{"compound": "CuHg2InTe4", "space_group": "No. 8", "method": "mBEEF", "ΔE_f [eV/atom]": -0.29}
{"compound": "orthorhombic GeS", "space_group": "Pnma", "system": "-1.6% uniaxial strain along [001]", "method": "r²SCAN+rVV10", "atomic volume [Å^3/atom]": 20.9, "measured": "unstrained GeS (Pnma): volume 20.48 Å³/atom (diffraction)"}
{"compound": "CsCdBi", "space_group": "No. 129", "system": "[100]–[001] shear strain: +5.4%", "method": "DFT-PBEsol", "lowest zone-center optical phonon frequency (negative if imaginary) [cm^-1]": 24.01}
{"compound": "Be2SnGeP2As2", "space_group": "C2", "method": "DFT (r2SCAN)", "lowest zone-center optical phonon frequency (negative if imaginary) [cm^-1]": 104.5}
{"compound": "Ta2V3", "space_group": "No. 69", "method": "GAM", "calculated band-gap energy [eV]": 0.00}
{"compound": "GeSO", "space_group": "No. 8", "method": "DFT (LDA)", "atomic volume [Å^3/atom]": 14.8}
{"compound": "Ga3Al4Sb7", "space_group": "No. 119", "method": "PET-MAD-S 1.6+D3(BJ) (machine-learned potential)", "shear modulus (VRH average) [GPa]": 27.13, "isotropic Young's modulus in the Voigt–Reuss–Hill (VRH) scheme [GPa]": 69.35, "C11 [GPa]": 94.21, "C12 [GPa]": 21.67, "C13 [GPa]": 40.18, "C33 [GPa]": 75.87}
{"compound": "SrNiAuAg", "space_group": "No. 160", "method": "MACE-MPA-0 (machine-learned potential)", "compression modulus [GPa]": 48}